[DFT-r2SCAN] Pt6RuMn (Fm-3m): total magnetic moment per atom = 0.00 μB/atom
[r2SCAN+U] Na2VCl4 (Cmmm): ΔHf = -1.89 eV per atom
[DFT-r2SCAN] CdAgSi3As5 (P1): ΔHf = -0.09 eV per atom
[r2SCAN+U] double perovskite WCdBa2O6 (Fm-3m): B0 = 134 GPa
[DFT-r2SCAN] YInSnCl6 (Pna21): total magnetic moment per atom = 0.00 μB/atom
[DFT-r2SCAN] Al3Ga6Co2Ba (P6/mmm): total magnetic moment per atom = 0.00 μB/atom
[DFT-PBE] FeB-type ZrSi: V/N = 17.8 Å³/atom; vs measured: volume = 17.41 Å³/atom (diffraction)
[HSE06+D3] Ta2BSe2 (P-3m1): ΔHf = -0.94 eV per atom
[PBEsol+U+V (U and V by linear response)] VCoO3 (Pnma), element: Co: maximum local magnetic moment (PBEsol+U+V) = 2.50 Bohr magnetons
[DD-r2SCANH with spin-orbit coupling] tetragonal SrZrO3 (I4/mcm): energy by which the lowest direct gap exceeds the band gap with the DD-r2SCANH functional = 0.06 eV
[r2SCAN+rVV10] CaRb2O2 (Ibam): total magnetic moment per atom = 0.00 μB/atom
[DFT-PBE] Pt2SBr2 (I-4m2), no spin: theoretical density = 7.31 g/cm3, E_coh = 3.71 eV per atom
[DFT-r2SCAN] MnLi2N (P6/mmm): maximum magnetic moment on an individual atom = 3.17 Bohr magnetons, saturation magnetisation μ_0M_s = 0.00 T, absolute spin polarisation at the Fermi level = 0.0 %, E(lowest non-FM order) − E(FM) = -191 meV per magnetic atom
[DFT-r2SCAN] LiCa2Si (P63/mmc): ΔHf = -0.30 eV per atom
[r2SCAN+U] natrochalcite-type Mo2Ni2NaO10H3: V/N = 11.0 Å³/atom
[DFT-r2SCAN] ScC8N (Pmma): V/N = 11.1 Å³/atom
[DFT-r2SCAN] FeO2H (Pna21): V/N = 8.2 Å³/atom; vs measured: FeO2H (Cmc21): volume = 9.32 Å³/atom (diffraction)
[DFT-PBE] NaKO (Fddd): total magnetic moment per atom = 0.00 μB/atom
[a study of an altermagnet's splitting in HSE06 (with r2SCAN's k-mesh correction)] FeCuKF6 (P21/c) (remark: from a coarse k-mesh): average altermagnetic spin splitting (HSE06) = 0.007 eV
[DFT-r2SCAN] MgPtSn2 (Fm-3m): theoretical density = 9.20 g/cm3, E_coh = 3.56 eV per atom, electronic DOS g(EF) = 0.34 per eV per atom
[DFT-r2SCAN] CrPrGe3 (P63/mmc) (remark: 4f moments left out): total magnetic moment per atom = 0.00 μB/atom
[DFT-r2SCAN] CdPt4Ce (F-43m): theoretical density = 15.60 g/cm3, energy above the convex hull of competing phases = -77 meV atom⁻¹, E_coh = 5.51 eV per atom, electronic DOS g(EF) = 0.75 per eV per atom
[DFT-PBE] Sn4ZnCs2 (Pmmn): total magnetic moment per atom = 0.00 μB/atom
[r2SCAN+rVV10] HgTlLiSe2 (P42/mmc): theoretical density = 7.61 g/cm3, E_coh = 2.66 eV per atom